Computed values

trigonal AlGa2PAs2 (P3m1, trigonal) was studied in LDA (remark: without LO-TO splitting), where its highest zone-center phonon equals 419 cm⁻¹.
A sheet of GeBi2Te4 (+1% biaxial strain in its plane) was studied in MACE-MPA-0 (machine-learned potential) (remark: without LO-TO splitting), where its highest zone-center phonon equals 185 cm⁻¹.
Within SevenNet-l3i5 (machine-learned potential), NbAs (I41md) (remark: without LO-TO splitting) is found to have a highest zone-center phonon of 246 cm⁻¹. In the lab, it shows a highest zone-centre phonon of 268.2 cm⁻¹ (non-centrosymmetric body-centred tetragonal (NbAs type), single crystal, 300 K, polarized micro-Raman).
monoclinic Cd6TeS2Se3 (Cm, monoclinic) was studied in PET-OMAD-S (machine-learned potential) (remark: without LO-TO splitting), where its highest zone-center phonon equals 268 cm⁻¹.
tetragonal Cs3BrI2 (I4/mmm, tetragonal) was studied in SevenNet-l3i5 (machine-learned potential) (remark: without LO-TO splitting), where its highest zone-center phonon equals 67 cm⁻¹.
Within revTPSS, hexagonal aluminum nitride (AlN) (P6_3/mmc, hexagonal) (+1.5% [11-20] uniaxial strain) (remark: without LO-TO splitting) is found to have a highest zone-center phonon of 780 cm⁻¹. Measurements on AlN (F-43m) find a highest zone-centre phonon of 646 cm⁻¹ (film, infrared spectroscopic ellipsometry).
Within PBEsol, trigonal CdHgSTe (P3m1, trigonal) (-0.75% [11-20] uniaxial strain) (remark: without LO-TO splitting) is found to have a highest zone-center phonon of 241 cm⁻¹.
cubic BiNaCs2F6 (Fm-3m, cubic) (at the lattice parameters of Cs2CuBiF6) was studied in PBEsol (remark: without LO-TO splitting), where its highest zone-center phonon equals 476 cm⁻¹.
wurtzite cadmium selenide (P6_3mc, hexagonal) (biaxially strained by +2.4% in the (0001) plane, cell otherwise fixed) was studied in bond-order (force field) (remark: without LO-TO splitting), where its highest zone-center phonon equals 213 cm⁻¹.
Within PBE, rhombohedral germanium monotelluride (remark: without LO-TO splitting) is found to have a highest zone-center phonon of 163 cm⁻¹. Experiment gives it a highest zone-centre phonon of 123 cm⁻¹ (Raman).
Within PBEsol, delafossite copper scandium oxide (R-3m, rhombohedral) (remark: without LO-TO splitting) is found to have a highest zone-center phonon of 693 cm⁻¹.
rhombohedral Mo2Hf2CN3 (R-3m, rhombohedral) was studied in PET-MAD-S 1.6 (machine-learned potential) (remark: without LO-TO splitting), where its highest zone-center phonon equals 626 cm⁻¹.
Within PET-OMat-S (machine-learned potential), MnFeNi (P3m1) (remark: without LO-TO splitting) is found to have a highest zone-center phonon of 265 cm⁻¹.
Within SevenNet-0 (machine-learned potential), orthorhombic NiCoFe14 (Cmmm, orthorhombic) (remark: without LO-TO splitting) is found to have a highest zone-center phonon of 327 cm⁻¹.
Within PET-MAD-S 1.6 (machine-learned potential), rhombohedral Al3Ga4N3As4 (R3m, rhombohedral) (remark: without LO-TO splitting) is found to have a highest zone-center phonon of 704 cm⁻¹.
CsKTe (F-43m) was studied in LDA (remark: without LO-TO splitting), where its highest zone-center phonon equals 92 cm⁻¹.